In the lab, La (Fm-3m) shows a volume of 37.03 Å³/atom (diffraction). PBE predicts that fcc lanthanum metal in Fm-3m, No. 225 has a volume of 39.1 Å³ per atom.

SevenNet-0 (machine-learned potential) gives SnGe3O8 in Pmmm a volume of 10.5 Å³ per atom.

LDA gives KBaZrNbO6 in F-43m, No. 216 (-0.8% isotropic strain within the (001) plane) a volume of 13.2 Å³ per atom.

PBE predicts that Zn7Se2Te5 in R3m, No. 160 has a volume of 27.8 Å³ per atom.

Experiment gives unstrained BaLaGaO4 (P212121) a volume of 15.42 Å³/atom (diffraction). MACE-MPA-0+D3(BJ) (machine-learned potential) gives BaLaGaO4 in I4mm, No. 107 (uniaxially strained by +1.5% along [001]) a volume of 14.3 Å³ per atom.

PBE predicts that MnRuO3 in R3c, No. 161 (-1% isotropic strain within the (0001) plane) has a volume of 10.3 Å³ per atom.

PBE predicts that SiGe in Pmma has a volume of 21.9 Å³ per atom.

Experiment gives CaAl2Si2 (P-3m1) a volume of 21.11 Å³/atom (diffraction). SevenNet-0 (machine-learned potential) gives CaAl2Si2 in P-3m1, No. 164 a volume of 21.3 Å³ per atom.

EAM (force field) predicts that PtAgCuAl in Pmmm, No. 47 (uniaxially strained by -1.6% along [010]) (remark: doubtful: it relaxed to a cell whose proportions differ from the given one's by over 8%) has a volume of 14.6 Å³ per atom.

PBEsol predicts that HgCd2SeTe2 in P3m1, No. 156 has a volume of 32.3 Å³ per atom.

MACE-MPA-0 (machine-learned potential) predicts that Ba2SnRuO6 in C2/m, No. 12 has a volume of 14.6 Å³ per atom.

PBEsol gives ordered In0.5Ga0.5As0.5P0.5 in Pmm2, No. 25 a volume of 24.0 Å³ per atom.

MACE-MPA-0 (machine-learned potential) predicts that HfZr2NbO8 in I-4 has a volume of 11.5 Å³ per atom.

PBE+D3(BJ) predicts that InGa7Se4S4 in Cm (-1% uniaxial strain along [010]) has a volume of 23.5 Å³ per atom.

Measurements on unstrained Ag3Sb (Pmm2) find a volume of 18.69 Å³/atom (diffraction). optB88-vdW gives Ag3Sb in Pmm2, No. 25 (uniaxially strained by +1% along [001]) a volume of 20.8 Å³ per atom.

Experiment gives Tl2Ba2CuO6 (Cmce) a volume of 15.87 Å³/atom (diffraction). PBE predicts that Tl2Ba2CuO6 in I4/mmm has a volume of 16.6 Å³ per atom.

When unstrained TiO2 (P42/mnm) is measured, the volume is 10.39 Å³/atom (diffraction). PET-OMat-S+D3(BJ) (machine-learned potential) predicts that titanium(IV) oxide in P3_221, No. 154 (+1.5% isotropic strain within the (0001) plane) has a volume of 17.9 Å³ per atom.

PBE predicts that MgMnSe2 in Cm (+1.5% biaxial strain in the (001) plane) has a volume of 26.7 Å³ per atom.

Measurements on Sn (Fd-3m) find a volume of 34.19 Å³/atom (diffraction). PBE gives diamond cubic elemental tin a volume of 36.5 Å³ per atom.

PBE gives BaPbHf2O6 in Amm2 a volume of 14.7 Å³ per atom.

PBEsol gives EuPbSeTe in R3m, No. 160 (-0.75% isotropic strain within the (0001) plane) a volume of 30.5 Å³ per atom.

PBEsol predicts that In5PAs4 in I-4m2 has a volume of 27.7 Å³ per atom.

PBE gives K2FeGaAs2 in Cmce, No. 64 a volume of 30.4 Å³ per atom.

r2SCAN+D3(BJ) gives NbReS2Se2 in P-6m2, No. 187 a volume of 19.9 Å³ per atom.